{"formula": "NbAl8", "sg": "I4/mmm, no. 139", "xc": "rev-vdW-DF2", "density of states within about 0.2 eV of the Fermi energy [states/eV per atom]": 0.599}
{"formula": "ScIn2Al2N5", "sg": "R3m, no. 160", "xc": "DFT-PBEsol", "calculated lowest direct band-gap energy E_dir [eV]": 0.839}
{"formula": "AgCu2PTe4", "sg": "Ama2, no. 40", "xc": "DFT-HSE06", "calculated E_gap [eV]": 0.00}
{"formula": "PtIr3Al4", "sg": "Im-3m, no. 229", "xc": "DFT-r2SCAN", "remark": "doubtful: the cell is unstable against strain in DFT", "elastic stiffness c11 [GPa]": 159.7, "elastic stiffness c12 [GPa]": 278.0, "elastic stiffness c44 [GPa]": 125.4}
{"formula": "LiTiPb2O6", "sg": "R3, no. 146", "case": "uniaxial ε_[1-100] = +3%, ε⊥ = 0", "xc": "DFT-HSE06", "density of states within about 0.2 eV of the Fermi energy [states/eV per atom]": 0.183}
{"formula": "Co2ZrSi2", "sg": "I4/mmm, no. 139", "case": "uniaxial strain ∥ [100]: -2%", "xc": "PET-OMat-S (machine-learned potential)", "elastic strain energy [meV/atom]": 3.680, "uniaxial tensile stress (negative in compression) [GPa]": -4.257}
{"formula": "Sc2CoVO6", "sg": "R3, no. 146", "xc": "PBEsol+DMFT", "largest paramagnetic-state d-shell local moment at long times [μ_B]": 2.835, "largest equal-time local magnetic moment of any d shell [μ_B]": 2.871}
{"formula": "1T-SnSe2", "sg": "P-3m1", "xc": "r2SCAN+D3(BJ)", "remark": "without LO-TO splitting", "ω_max(Γ) [cm-1]": 251}
{"formula": "Ir2B3", "sg": "P63/mmc, no. 194", "xc": "DFT-HSE06", "average volume per atom [Å³ per atom]": 10.0}
{"formula": "HfMo3C2N2", "sg": "R-3m", "xc": "RPA@r2SCAN", "remark": "doubtful: it includes the strain energy of another functional's geometry", "formation energy [eV/atom]": -0.28}
{"formula": "Co3PtNi2", "sg": "P2/m, no. 10", "case": "uniaxial strain ∥ [010]: +1.5%", "xc": "DFT-HSE06", "density of states within about 0.2 eV of the Fermi energy [states/eV per atom]": 0.287, "spin polarisation near the Fermi level [%]": -30.44, "largest local magnetic moment (spin contribution) [μ_B]": 2.244}
{"formula": "MgAgP", "sg": "P4/nmm", "xc": "PET-OMat-S (machine-learned potential)", "remark": "without LO-TO splitting", "ω_max(Γ) [cm-1]": 323}
{"formula": "Li2GeBr4", "sg": "I4/mmm", "xc": "BEEF-vdW", "calculated E_gap [eV]": 1.64}
{"formula": "ordered Ti0.8Zr0.2Fe", "sg": "P4/mmm, no. 123", "xc": "DFT-PBEsol", "elastic stiffness c33 [GPa]": 375.6, "elastic stiffness c44 [GPa]": 65.34, "Poisson's ratio (Voigt–Reuss–Hill average)": 0.309, "longitudinal sound speed in the polycrystalline material [km s⁻¹]": 6.649, "transverse sound velocity vt of the polycrystalline aggregate [km s⁻¹]": 3.494, "Debye temperature derived from elastic moduli [K]": 495.2}
{"formula": "hcp Cd", "sg": "P63/mmc, no. 194", "xc": "optB88-vdW", "remark": "doubtful: it relaxed to a cell whose proportions differ from the given one's by over 8%; without LO-TO splitting", "ω_max(Γ) [cm-1]": 131}
{"formula": "CaAu5Si2", "sg": "Immm, no. 71", "case": "uniaxial strain ∥ [010]: -1%", "xc": "DFT-PBEsol", "average volume per atom [Å³ per atom]": 18.5}
{"formula": "LiNbO3-type ZnGeO3", "sg": "R3c, no. 161", "xc": "DFT-HSE06", "conduction-band effective mass [m0]": 0.27}
{"formula": "Pt3CuZn4", "sg": "Cmcm", "xc": "PET-OMat-S (machine-learned potential)", "Hill shear modulus [GPa]": 56.53, "VRH Young's modulus [GPa]": 151.3, "Poisson's ratio (Voigt–Reuss–Hill average)": 0.338, "longitudinal sound speed in the polycrystalline material [km s⁻¹]": 4.183, "transverse sound velocity vt of the polycrystalline aggregate [km s⁻¹]": 2.069, "Debye temperature derived from elastic moduli [K]": 284.8}
{"formula": "PtAu4Cu3", "sg": "Pmmm, no. 47", "case": "in the unit cell of NiAu4Cu3", "xc": "DFT-r2SCAN", "mean distance to the closest neighbouring atom [Å]": 2.641, "average of the 12 shortest interatomic distances from the Pt site [Å]": 2.763}
{"formula": "BaSrAg2Au2Sn2Se8", "sg": "P2, no. 3", "xc": "revM11", "calculated lowest direct band-gap energy E_dir [eV]": 5.431}
{"formula": "RbAlAsH", "sg": "P63mc, no. 186", "xc": "HSEsol", "average volume per atom [Å³ per atom]": 22.6}
{"formula": "MnPdO4", "sg": "C2/m, no. 12", "xc": "rev-vdW-DF2", "average volume per atom [Å³ per atom]": 11.1}
{"formula": "D022 ZrAl3", "sg": "I4/mmm, no. 139", "xc": "GW (G0W0 from PBEsol)", "density of states within about 0.2 eV of the Fermi energy [states/eV per atom]": 0.314, "avg. Fermi velocity vF [10⁵ m/s]": 6.643}
{"formula": "TaMnCoRh", "sg": "I-4m2, no. 119", "xc": "DFT-PBEsol", "D_calc [g/cm3]": 12.67, "mean distance to the closest neighbouring atom [Å]": 2.634, "unit cell dimension a [Å]": 3.755, "lattice parameter c [Å]": 7.392, "average of the 12 shortest interatomic distances from the Co site [Å]": 2.641}
{"formula": "W2Co2Ni3", "sg": "Cmmm, no. 65", "xc": "BEEF-vdW", "remark": "doubtful: it includes the strain energy of another functional's geometry", "formation energy [eV/atom]": 0.14}
{"formula": "YScC3N6", "sg": "Cm, no. 8", "xc": "DFT-HSE06", "calculated E_gap [eV]": 3.24}
{"formula": "Sn2H2Cl4", "sg": "P21/c, no. 14", "case": "at a pressure of 1 GPa", "xc": "DFT (LDA)", "average volume per atom [Å³ per atom]": 20.9}
{"formula": "Bi3SbTe6", "sg": "R3m, no. 160", "case": "in the unit cell of Bi3AsTe6", "xc": "DFT-HSE06", "calculated lowest direct band-gap energy E_dir [eV]": 0.649}
{"formula": "CoPt2Al2", "sg": "Imm2, no. 44", "xc": "DFT (LDA)", "density of states within about 0.2 eV of the Fermi energy [states/eV per atom]": 0.642}
{"formula": "SiS2", "sg": "P6322", "xc": "DFT (LDA)", "average volume per atom [Å³ per atom]": 26.9, "lab value": "SiS2 (I-42d): volume 21.34 Å³/atom (diffraction)"}
{"formula": "Co3Pt", "sg": "I4/mmm", "case": "-1.5% uniaxial strain along [001]", "xc": "PBEsol+DMFT", "calculated E_gap [eV]": 0.00}
{"formula": "C5FeO5", "sg": "C2/c, no. 15", "case": "-1% equibiaxial strain in (001)", "xc": "r2SCAN+D3(BJ)", "conduction-band effective mass [m0]": 3.91}